{"compound": "α-SnO", "space_group": "P4/nmm, no. 129", "method": "Meep, on r2SCAN with the gap of HSE06", "wire-grid polarizer extinction ratio at 365 nm [dB]": 16.2, "wire-grid polarizer transmittance at 365 nm [%]": 74}
{"compound": "BaSrLa2Sc2HfRu2As2O8", "space_group": "I4mm, no. 107", "method": "r2SCAN", "calculated E_gap [eV]": 0.00}
{"compound": "Cs4OAt2", "space_group": "Pbam, no. 55", "method": "r2SCAN+rVV10", "ΔEf [eV per atom]": -1.40}
{"compound": "GaSiSb", "space_group": "P41212, no. 92", "method": "r2SCANh", "calculated Eg (direct) [eV]": 1.83, "calculated band-gap energy (incl. SOC) [eV]": 1.57, "ρ_calc [g/cm³]": 4.66, "energy above the convex hull of competing phases [meV atom⁻¹]": 153}
{"compound": "Zr5N4", "space_group": "I4/m, no. 87", "method": "r2SCAN", "ΔEf [eV per atom]": -1.76}
{"compound": "ErMgHg2(211) surface", "space_group": "Fm-3m, no. 225", "method": "LDA", "surface energy γ [J m-2]": 1.23}
{"compound": "M′-type SmTaO4", "method": "r2SCAN", "ρ_calc [g/cm³]": 8.52, "energy above the convex hull of competing phases [meV atom⁻¹]": -69, "lab value": "SmTaO4 (C2/c): density 8.55 g/cm³ (X-ray diffraction)"}
{"compound": "SrTe3O8", "space_group": "P42/m, no. 84", "method": "r2SCAN+rVV10", "volume per atom [Å³/atom]": 13.1, "lab value": "volume 13.15 Å³/atom (295 K, diffraction)"}
{"compound": "LiGaTi2O6", "space_group": "C2/m, no. 12", "method": "r2SCAN", "ΔEf [eV per atom]": -2.76}
{"compound": "AuGeTe3", "space_group": "R3m, no. 160", "method": "r2SCAN+D4", "ΔEf [eV per atom]": -0.01}
{"compound": "Ta3Ru2", "space_group": "P4/m, no. 83", "method": "PBEsol", "ρ_calc [g/cm³]": 15.63, "energy above the convex hull of competing phases [meV atom⁻¹]": 29, "DOS at the Fermi level [per eV per atom]": 0.79}
{"compound": "Zr2BeBN", "space_group": "P63/mmc, no. 194", "method": "phonons alone in r2SCAN, at 300 K", "electron MFP at 300 K from r²SCAN [nm]": 19.5}
{"compound": "ordered W0.75Mo0.25S2", "space_group": "P-6m2, no. 187", "method": "r2SCAN+rVV10", "magnetic moment per atom [Bohr magnetons per atom]": 0.00}
{"compound": "Dy2IrAu", "space_group": "Fm-3m", "method": "r2SCAN", "remark": "4f moments left out", "magnetic moment per atom [Bohr magnetons per atom]": 0.00}
{"compound": "AgZn2BO4", "space_group": "I-42m, no. 121", "method": "r2SCAN's bands fitted to HSE06's (with spin-orbit coupling)", "SOC-included HSE06 gap of the input bands [eV]": 2.09}
{"compound": "TaCrGe", "space_group": "P-62m, no. 189", "method": "PBEsol", "magnetic moment per atom [Bohr magnetons per atom]": 0.00}